Calculated properties

Q: What does HSE give for Al15Ag2NiTi3 [#8]?
A: The formation energy from the elements is -0.13 eV atom⁻¹.

Q: What does r²SCAN give for Al8Pt6Si [#148]?
A: The formation energy from the elements is -1.01 eV atom⁻¹.

Task: estimate the GGA-PBEsol result for Sn4Pt4Pd3Ni [#8].
Answer: formation energy from the elements -0.43 eV atom⁻¹

Q: What does PET-OMat-S (machine-learned potential) give for Cr3Mo4 [#139]?
A: The formation energy from the elements is 0.09 eV atom⁻¹.

Task: estimate the MS-PBEl result for Sn3GeRuP4 [P1] (remark: doubtful: it includes the strain energy of another functional's geometry).
Answer: formation energy from the elements -0.12 eV atom⁻¹

Task: estimate the r2SCAN+D3(BJ) result for ordered MoSi0.5Ge1.5 [#8] (remark: doubtful: it includes the strain energy of another functional's geometry).
Answer: formation energy from the elements -0.22 eV atom⁻¹

Q: What does SCAN give for Ga5AuTe8 [#111]?
A: The formation energy from the elements is -0.30 eV atom⁻¹.

Q: What does GGA-PBEsol give for GaRu2V [#131]?
A: The formation energy from the elements is -0.41 eV atom⁻¹.

Q: What does r²SCAN give for BiTiSe2 [#187]?
A: The formation energy from the elements is -0.89 eV atom⁻¹.

Q: What does PBEsol+D3(BJ) give for BaCaCdAsBi [#36] (remark: doubtful: it includes the strain energy of another functional's geometry)?
A: The formation energy from the elements is -0.92 eV atom⁻¹.

Task: estimate the PET-OMat-S (machine-learned potential) result for Zn3Au2Nb [#123].
Answer: formation energy from the elements -0.18 eV atom⁻¹

Q: What does rMS-RPBEl give for yttrium orthotantalate (YTaO4) [#109] (remark: doubtful: it includes the strain energy of another functional's geometry)?
A: The formation energy from the elements is -3.01 eV atom⁻¹.
Experiment gives YTaO4 (M' monoclinic, P2/c) a formation enthalpy of -2067 kJ/mol (powder, 298 K, oxide melt solution calorimetry with literature oxide enthalpies).

Task: estimate the HSE result for WRhPt3Ni [Cmcm] (remark: doubtful: it includes the strain energy of another functional's geometry).
Answer: formation energy from the elements -0.14 eV atom⁻¹

Task: estimate the HSE result for Bi2InAlSc8N4 [#44] (remark: doubtful: it includes the strain energy of another functional's geometry).
Answer: formation energy from the elements -1.24 eV atom⁻¹

Q: What does SevenNet-l3i5+D3(BJ) (machine-learned potential) give for Sr2CN2F2 [P-3m1]?
A: The formation energy from the elements is -2.28 eV atom⁻¹.

Q: What does r2SCAN+D3(BJ)-ATM give for SnCu2SSe2 [#36]?
A: The formation energy from the elements is -0.36 eV atom⁻¹.

Q: What does PET-MAD-S 1.6 (machine-learned potential) give for Sc3InZn2N2 [Amm2]?
A: The formation energy from the elements is -1.00 eV atom⁻¹.

Task: estimate the r²SCAN result for PrAsTe [Pnma].
Answer: formation energy from the elements -1.53 eV atom⁻¹

Task: estimate the r²SCAN result for Zr4Ti3HfO4 [#156].
Answer: formation energy from the elements -1.88 eV atom⁻¹

Q: What does r²SCAN give for thorium nitride fluoride (ThNF) [#166]?
A: The formation energy from the elements is -3.14 eV atom⁻¹.

Task: estimate the r²SCAN result for SnPtNb14 [#65].
Answer: formation energy from the elements -0.13 eV atom⁻¹

Task: estimate the MS2 result for HfZr5Au2N2 [I4/mmm] (remark: doubtful: it includes the strain energy of another functional's geometry).
Answer: formation energy from the elements -1.05 eV atom⁻¹

Task: estimate the MACE-MPA-0 (machine-learned potential) result for Zr2PdPt3Si4 [C222].
Answer: formation energy from the elements -0.86 eV atom⁻¹

Task: estimate the r²SCAN result for Mg6Ca3Sb2PAs3 [#157].
Answer: formation energy from the elements -1.03 eV atom⁻¹

Q: What does GGA-PBEsol give for Al5Ru [#140]?
A: The formation energy from the elements is -0.31 eV atom⁻¹.

Q: What does GGA-PBEsol give for Al8Co2Rh4PtRu [#10]?
A: The formation energy from the elements is -0.91 eV atom⁻¹.

Q: What does GGA-PBEsol give for PbMg2Se2Te [#36]?
A: The formation energy from the elements is -0.83 eV atom⁻¹.

Q: What does MS-PBEl give for CoCu2SiO5 [#12] (remark: doubtful: it includes the strain energy of another functional's geometry)?
A: The formation energy from the elements is -1.24 eV atom⁻¹.

Q: What does vdW-DF3-opt1 give for HgZn2S2Se [R3m] (remark: doubtful: it includes the strain energy of another functional's geometry)?
A: The formation energy from the elements is -0.56 eV atom⁻¹.

Task: estimate the PET-MAD-S 1.6 (machine-learned potential) result for SnCuPd4 [#12].
Answer: formation energy from the elements -0.33 eV atom⁻¹

Q: What does LDA give for Nb2HfTe6 [#12] (remark: doubtful: it includes the strain energy of another functional's geometry)?
A: The formation energy from the elements is -0.53 eV atom⁻¹.

Task: estimate the SevenNet-l3i5 (machine-learned potential) result for ZnCaGe [#189].
Answer: formation energy from the elements -0.50 eV atom⁻¹